Calculated properties

With LDA, we obtain for Al2 Cd1 S4 (P-42m) a computed band gap of 2.44 eV. Experimentally, Al2 Cd1 S4 (I-4) has a band gap of 3.82 eV (single crystal, 295 K, transmittance and reflectance).
With LDA, we obtain for Al1 Cu2 Ga1 Te4 (I-4) a computed band gap of 0.66 eV. Experimentally, Al1 Cu2 Ga1 Te4 (alloy, I-42d) has a band gap of 1.65 eV (film, optical absorption).
Calculations on chalcopyrite ZnSiAs2 (I-42d) (external pressure of 0.5 GPa) with DD-RSH-CAM yield a computed band gap of 1.77 eV. In the lab, ZnSiAs2 (I-42d) at ambient pressure shows a band gap of 1.7 eV.
Calculations on Fe2O3 (R-3c) with HSE03 (remark: doubtful) yield a computed band gap of 1.82 eV. Experiment gives it a band gap of 2.2 eV (hematite, direct).
Calculations on HfRh2Pt (P4/mmm) with LDA yield a computed band gap of 0.00 eV.
With rev-vdW-DF2, we obtain for Hg3 S2 Se1 (C2/c) (cell parameters taken from Pb3S2Se) a computed band gap of 0.16 eV.
Calculations on Ag2 Al2 Se3 Te1 (C2) with HSE06 yield a computed band gap of 2.17 eV.
With HSE06+D3(BJ), we obtain for Bi2 O4 Sr1 (C2/m) (uniaxial strain ∥ [001]: +1%) a computed band gap of 3.74 eV.
With HSE06, we obtain for Ag2 Al1 Ga1 S2 Te2 (P1) a computed band gap of 1.98 eV.
With HSE06, we obtain for Ti2Ni2Cu2InAl (P-4m2) a computed band gap of 0.00 eV.
Calculations on F6 Ir1 Li1 Rb2 (Fm-3m) with HSE06 yield a computed band gap of 4.44 eV.
With DD-r2SCANH+SOC, we obtain for Cd1 Sb2 Sr2 (Cmc21) a computed band gap of 1.29 eV.
Calculations on Co1 Ge1 Re1 (P63/mmc) with HSE06 yield a computed band gap of 0.00 eV.
Calculations on Br3 Co1 (C2/m) (cell parameters taken from IrBr3) with HSE06 yield a computed band gap of 2.42 eV.
With HSE06, we obtain for Mo1 P4 Ta2 Zr1 (P3m1) a computed band gap of 0.00 eV.
With LDA, we obtain for CaPb2Cl6 (C2/m) a computed band gap of 3.62 eV.
With TM, we obtain for Pd1 Ti2 V3 (R-3m) a computed band gap of 0.00 eV.
With HISS, we obtain for L12 TiPd3 (Pm-3m) (+1.5% biaxial strain in the (111) plane, other dimensions held) a computed band gap of 0.00 eV.
Calculations on Al1 In3 P2 Sb2 (Pm) with HSE06 yield a computed band gap of 0.60 eV.
Calculations on Au2 Cu1 Sn1 (P4/mmm) with LDA yield a computed band gap of 0.00 eV.
With r2SCAN, we obtain for Al3NPAs (P3m1) (at 8 GPa) a computed band gap of 0.00 eV.
With HSE06, we obtain for Al2 In1 P3 (Imm2) a computed band gap of 2.23 eV.
With PBEsol+D3(BJ), we obtain for As1 Ba2 K2 P1 (P-4m2) a computed band gap of 0.91 eV.
With DD-RSH-CAM, we obtain for 2H-ZnS (ε = -2.4% along [11-20], all other strain components zero) a computed band gap of 4.03 eV. Experiment gives unstrained ZnS (2H, P63mc) a band gap of 3.91 eV (2 K, gap at Gamma).